DFT results

When a sheet of Mo4S6TeSe is calculated with GGA-PBE (remark: doubtful), the valence band maximum below the vacuum level is 5.96 eV.
When tetragonal CoGa3 (P4_2/mnm) (-1.5% uniaxial deformation along [001], cell otherwise fixed) is calculated with GGA-PBEsol (remark: doubtful: the average over energy may be far from the value at the Fermi level itself, and can even change the other way), the mean density of states in a window of roughly ±0.4 eV centred on E_F is 0.323 states/eV per atom.
We ran PET-MAD-S 1.6 (machine-learned potential) on Si3C2Ge (P3m1) and found that its Hill-averaged shear modulus G_H is 80.56 GPa, its modulus of elasticity (Hill average) is 204.6 GPa, its stiffness matrix element C11 is 238.8 GPa, its stiffness matrix element C12 is 60.58 GPa, its stiffness matrix element C13 is 113.3 GPa and its stiffness matrix element C33 is 313.4 GPa.
We ran PET-OMAD-S (machine-learned potential) on orthorhombic silica (SiO2) (Pna2_1) (ε_[001] = +2.4%, uniaxial) and found that its mean atomic volume is 15.5 Å3/atom. In the lab, unstrained SiO2 (P3221) shows a volume of 12.57 Å³/atom (diffraction).
We ran GGA-PBEsol on monoclinic NbMo5N6 (C2/m) and found that its mean atomic volume is 9.9 Å3/atom.
When tetragonal NaAuTe (P4/nmm) is calculated with PET-OMAD-S (machine-learned potential), the formation energy from the elements is -0.38 eV per atom.
When cubic perovskite lead metastannate (with the lattice vectors of CaSnO3) is calculated with PET-OMat-S (machine-learned potential), the frequency of the lowest Γ-point optical mode (negative values denote imaginary frequencies) is -106.3 cm^-1.
When La4Cr2Os4O19 (I222) is calculated with r2SCAN meta-GGA, the largest atomic spin magnetic moment is 2.670 Bohr magnetons.
When PtAuNi2Si2 (P3m1) (-1% biaxial strain in the (0001) plane) is calculated with DFT-LDA, the mean density of states in a window of roughly ±0.2 eV centred on E_F is 0.383 states/eV per atom, the strain energy is 1.996 meV atom⁻¹ and the mean in-plane stress σ_∥ (positive = tensile) is -2.251 GPa.
We ran GGA-PBEsol on hexagonal TiTa (P-6m2) and found that its a is 2.889 Å, its c is 4.817 Å, its ρ is 10.91 g/cm^3, its nearest-neighbor distance averaged over all atoms is 2.889 Å and its minimum Ti–neighbor distance d_min is 2.889 Å.
We ran r2SCAN meta-GGA on Heusler Co2MnGa (Fm-3m) and found that its mean atomic volume is 11.4 Å3/atom.
We ran PET-OMat-S (machine-learned potential) on monoclinic ordered Ge1.5Si1.5N4 (C2) (ε_[001] = -3%, uniaxial) and found that its mean atomic volume is 10.6 Å3/atom.
When monoclinic In2AlPSb2 (C2/m) is calculated with GGA-PBE, the formation energy from the elements is 0.03 eV per atom.
We ran GGA-PBEsol on Ti2NbAlC2 (P3m1) (at 3 GPa) and found that its mean density of states in a window of roughly ±0.4 eV centred on E_F is 0.329 states/eV per atom.
We ran GGA-PBE on CdHgSe2 (P-4m2) and found that its mean atomic volume is 30.4 Å3/atom.
When PbSiCSn (R3m) is calculated with vdW-DF-C09 (remark: doubtful: it includes the strain energy of another functional's geometry), the formation energy from the elements is 0.19 eV per atom.
When orthorhombic TiVSi2 (Pmm2) ((010) in-plane biaxial strain of +2.4%) is calculated with MACE-MPA-0 (machine-learned potential), the strain energy is 7.561 meV atom⁻¹ and the mean in-plane stress σ_∥ (positive = tensile) is 3.438 GPa.
We ran DFT-LDA on tetragonal Rb2InScSe4 (I-42m) and found that its average electron effective mass is 0.53 mₑ.
When monoclinic ordered Si0.5Ge0.5 (Cm) (ε_[100] = +1.5%, uniaxial) is calculated with GGA-PBEsol, the a is 11.10 Å, the b-axis lattice constant is 3.909 Å, the c is 12.89 Å, the ρ is 3.589 g/cm^3, the nearest-neighbor distance averaged over all atoms is 2.398 Å and the minimum first-shell coordination distance d_min of Ge is 2.396 Å.
We ran revPBE+D3 on rhombohedral Bi2Sb2S3Se3 (R3m) (+1.5% uniaxial deformation along [1-100], cell otherwise fixed) and found that its theoretical bandgap is 0.30 eV.
When tetragonal ordered ZnS0.5Se0.5 (P-4m2) ((110) in-plane biaxial strain of -1.5%) is calculated with PBE+D3(BJ), the average electron effective mass is 0.14 mₑ.
We ran r2SCAN meta-GGA on hexagonal Ba3P (P6_3/mcm) (at 4 gigapascals) and found that its mean density of states in a window of roughly ±0.2 eV centred on E_F is 0.846 states/eV per atom.
We ran LAK on MoWSb2 (P-3m1) and found that its theoretical bandgap is 0.00 eV.
We ran LAK on MnSe (R-3m) (at 6 GPa) and found that its magnetic moment per atom is 0.00 μB per atom.